First-principles data

Crystal & Space group & System & experimental value & Theory & Remark & Result \\
\hline
CdHg$_2$S$_2$Se & C2 & - & - & rVV10 & - & calculated largest eigenvalue gap in the neighborhood of the Fermi level 0.694 eV; calculated E$_{LUMO}$ − E$_{HOMO}$ 0.694 eV \\
SrZn2P2 & P-3m1 & neutral Zn interstitial, 30-atom cell & undoped SrZn2P2 (P-3m1): band gap = 1.7 eV (powder, diffuse reflectance) & DFT-HSE06 & - & calculated largest eigenvalue gap in the neighborhood of the Fermi level 0.367 eV; calculated E$_{LUMO}$ − E$_{HOMO}$ 0.000 eV \\
Ge$_2$Bi$_2$Te$_5$ & R3m & Sb$_{\mathrm{Bi}}$ (site 2 of 2), 1 out of 8 & - & rev-vdW-DF2 & - & calculated largest eigenvalue gap in the neighborhood of the Fermi level 0.207 eV; calculated E$_{LUMO}$ − E$_{HOMO}$ 0.207 eV \\
CuZn2P2O8 & P-1 & - & - & DD-RSH-CAM & doubtful & calculated largest eigenvalue gap in the neighborhood of the Fermi level 7.377 eV \\
wurtzite-derived zinc silicon nitride & - & Br$_{\mathrm{N}}$ (site 1 of 2), doped with 6.25% bromine & - & DFT-r2SCAN & doubtful: the cells may differ in a second way, such as a distortion that only some of them made, so their differences needn't come from the stated change & calculated largest eigenvalue gap in the neighborhood of the Fermi level 2.336 eV; calculated E$_{LUMO}$ − E$_{HOMO}$ 1.178 eV \\
LaZnF$_5$ & C2/c & O$_{\mathrm{i}}^{×}$, periodic cell with 28 atoms & - & DFT-HSE06 & - & calculated largest eigenvalue gap in the neighborhood of the Fermi level 6.117 eV; calculated E$_{LUMO}$ − E$_{HOMO}$ 6.117 eV \\
BaSn$_5$Te$_6$ & C2/m & Va$_{\mathrm{Te}}^{×}$ (site 2 of 2), periodic cell with 36 atoms & - & DFT-HSE06 & - & calculated largest eigenvalue gap in the neighborhood of the Fermi level 0.856 eV; calculated E$_{LUMO}$ − E$_{HOMO}$ 0.856 eV \\
In8TeS2Se5 & P3m1 & - & - & HSE06+D3(BJ) & - & calculated largest eigenvalue gap in the neighborhood of the Fermi level 0.965 eV; calculated E$_{LUMO}$ − E$_{HOMO}$ 0.965 eV \\
SrLa2ZrO6 & R3 & - & - & DFT-HSE06 & - & calculated largest eigenvalue gap in the neighborhood of the Fermi level 5.673 eV; calculated E$_{LUMO}$ − E$_{HOMO}$ 5.673 eV \\
YLu2TaO7 & Cmcm & - & - & DD-RSH-CAM & - & calculated largest eigenvalue gap in the neighborhood of the Fermi level 6.388 eV; calculated E$_{LUMO}$ − E$_{HOMO}$ 6.388 eV \\
ordered Ga$_{0.6}$Al$_{0.4}$As$_{0.6}$Sb$_{0.4}$ & Imm2 & As$_{\mathrm{i}}^{×}$, periodic cell with 30 atoms & - & DD-r2SCANH & doubtful: a missing or small moment may come from starting with too little spin, or none & calculated largest eigenvalue gap in the neighborhood of the Fermi level 0.779 eV; calculated E$_{LUMO}$ − E$_{HOMO}$ 0.000 eV; total spin magnetic moment of the cell 0.000 Bohr magnetons; highest spin magnetic moment among all atomic sites 0.000 Bohr magnetons \\
GaAlS$_3$ & - & Va$_{\mathrm{S}}^{×}$ (next to 2 Al and 1 Ga) in a sheet, periodic cell with 20 atoms & - & HSE12s & - & calculated largest eigenvalue gap in the neighborhood of the Fermi level 2.497 eV; calculated E$_{LUMO}$ − E$_{HOMO}$ 2.497 eV \\
orthorhombic iron disilicide & - & Cl$_{\mathrm{Fe}}$ (site 2 of 2), 1 out of 16 & FeSi2 (β, Cmce): band gap = 0.83 eV (single crystal, indirect, p-type, extrapolated to 0 K, exciton binding energy of 12.6 meV assumed, optical absorption) & DD-r2SCANH & - & calculated largest eigenvalue gap in the neighborhood of the Fermi level 0.278 eV; calculated E$_{LUMO}$ − E$_{HOMO}$ 0.278 eV; total spin magnetic moment of the cell 1 Bohr magnetons; highest spin magnetic moment among all atomic sites 0.614 Bohr magnetons \\
Ca$_2$MnI$_6$ & - & Br$_{\mathrm{I}}$ in a sheet, 1 out of 24 & - & DFT-PBEsol & - & calculated largest eigenvalue gap in the neighborhood of the Fermi level 1.889 eV; calculated E$_{LUMO}$ − E$_{HOMO}$ 1.889 eV \\
RbAg$_3$Br$_6$ & P1 & Va$_{\mathrm{Ag}}^{×}$ (site 1 of 3), periodic cell with 30 atoms & - & SOGGA11 & - & calculated largest eigenvalue gap in the neighborhood of the Fermi level 3.002 eV; calculated E$_{LUMO}$ − E$_{HOMO}$ 0.000 eV \\
scheelite lutetium phosphate & - & Ba$_{\mathrm{Lu}}$, 1 out of 4 & undoped LuPO4 (I41/amd): band gap = 8.3 eV & DFT-HSE06 & - & calculated largest eigenvalue gap in the neighborhood of the Fermi level 4.747 eV; calculated E$_{LUMO}$ − E$_{HOMO}$ 1.844 eV; total spin magnetic moment of the cell 1 Bohr magnetons; highest spin magnetic moment among all atomic sites 0.376 Bohr magnetons \\
CaMo$_6$Te$_6$ & P$\bar{6}$ & Va$_{\mathrm{Te}}^{×}$ (site 2 of 2), periodic cell with 26 atoms & - & DFT-HSE06 & - & calculated largest eigenvalue gap in the neighborhood of the Fermi level 0.267 eV; calculated E$_{LUMO}$ − E$_{HOMO}$ 0.267 eV \\
In$_2$Al$_5$P$_4$Sb$_3$ & Cm & P$_{\mathrm{Sb}}^{×}$ (next to 3 Al and 1 In), periodic cell with 70 atoms & - & DFT-HSE06 & - & calculated largest eigenvalue gap in the neighborhood of the Fermi level 1.069 eV; calculated E$_{LUMO}$ − E$_{HOMO}$ 1.069 eV \\
ordered Cs$_{0.5}$Rb$_{0.5}$BiS$_2$ & C2 & Ge$_{\mathrm{Bi}}$ (site 2 of 2), doped with 25% germanium & - & DFT-PBEsol & - & calculated largest eigenvalue gap in the neighborhood of the Fermi level 1.597 eV; calculated E$_{LUMO}$ − E$_{HOMO}$ 0.000 eV \\
CdI2-type SiS2 & P-3m1 & Pb substituting for Si, 1 in 9 & - & DFT-HSE06 & - & calculated largest eigenvalue gap in the neighborhood of the Fermi level 1.419 eV; calculated E$_{LUMO}$ − E$_{HOMO}$ 1.419 eV \\
Cs$_2$PoCl$_2$Br$_4$ & I4/mmm & Sb$_{\mathrm{Po}}$, 1 out of 4 & - & WC & - & calculated largest eigenvalue gap in the neighborhood of the Fermi level 1.605 eV; calculated E$_{LUMO}$ − E$_{HOMO}$ 0.182 eV \\
Ge$_7$S$_2$Se$_3$Te$_2$ & Cm & As$_{\mathrm{Te}}$ (site 2 of 2), 1 out of 6 & - & DFT-HSE06 & - & calculated largest eigenvalue gap in the neighborhood of the Fermi level 0.206 eV; calculated E$_{LUMO}$ − E$_{HOMO}$ 0.000 eV \\
ordered Mg$_{0.125}$Cd$_{0.875}$S$_{0.5}$Se$_{0.5}$ & P1 & - & - & DFT (LDA) & - & calculated largest eigenvalue gap in the neighborhood of the Fermi level 0.921 eV; calculated E$_{LUMO}$ − E$_{HOMO}$ 0.921 eV \\
zincblende cadmium telluride & - & Sr$_{\mathrm{Cd}}$, 1 out of 16 & undoped CdTe (F-43m): band gap = 1.44 eV (298 K) & DFT-HSE06 & - & calculated largest eigenvalue gap in the neighborhood of the Fermi level 1.751 eV; calculated E$_{LUMO}$ − E$_{HOMO}$ 1.751 eV \\
wurtzite magnesium selenide & - & Ir$_{\mathrm{Mg}}$, doped with 2.78% iridium & undoped MgSe (zinc blende, F-43m): band gap = 4.05 eV (300 K) & PBE0 & - & calculated largest eigenvalue gap in the neighborhood of the Fermi level 2.910 eV; calculated E$_{LUMO}$ − E$_{HOMO}$ 2.910 eV; total spin magnetic moment of the cell 3 Bohr magnetons; highest spin magnetic moment among all atomic sites 1.925 Bohr magnetons \\
Ca2CoWO6 & P2_1/c & neutral vacancy on the oxygen sublattice (site 1 of 3), supercell of 40 atoms & - & PBE0-1/3 & - & calculated largest eigenvalue gap in the neighborhood of the Fermi level 1.694 eV; calculated E$_{LUMO}$ − E$_{HOMO}$ 1.521 eV; total spin magnetic moment of the cell 10 Bohr magnetons; highest spin magnetic moment among all atomic sites 2.717 Bohr magnetons \\
Li$_2$B$_2$S$_5$ & Cmcm & Se$_{\mathrm{S}}$ (site 1 of 3), 1 out of 30 & - & DFT-r2SCAN & - & calculated largest eigenvalue gap in the neighborhood of the Fermi level 2.756 eV; calculated E$_{LUMO}$ − E$_{HOMO}$ 2.756 eV \\
lutetium fluoride (LuF$_3$) & Pm$\bar{3}$m & Cu$_{\mathrm{i}}^{×}$, periodic cell with 32 atoms & - & r2SCAN0 & doubtful & calculated largest eigenvalue gap in the neighborhood of the Fermi level 2.584 eV \\
alpha-cristobalite germanium dioxide & - & - & GeO2 (rutile, P42/mnm): band gap = 4.68 eV (10 K, optical absorption) & revPBE0 & - & calculated largest eigenvalue gap in the neighborhood of the Fermi level 6.372 eV; calculated E$_{LUMO}$ − E$_{HOMO}$ 6.372 eV \\
Na$_4$MgSi$_2$Se$_6$ & C2 & - & band gap = 2.85 eV (UV-vis-NIR diffuse reflectance) & DD-r2SCANH & - & calculated largest eigenvalue gap in the neighborhood of the Fermi level 4.535 eV; calculated E$_{LUMO}$ − E$_{HOMO}$ 4.535 eV \\
NaIn2BiI6 & R3 & Br substituting for I (site 1 of 2), 4.17% Br & - & HISS & doubtful: the k-mesh, or the interpolation on it, may be too coarse & calculated largest eigenvalue gap in the neighborhood of the Fermi level 2.823 eV; calculated E$_{LUMO}$ − E$_{HOMO}$ 2.823 eV \\
Ag2ZnGeTe4 & I-4 & - & - & DFT-HSE06 & doubtful & calculated largest eigenvalue gap in the neighborhood of the Fermi level 0.915 eV \\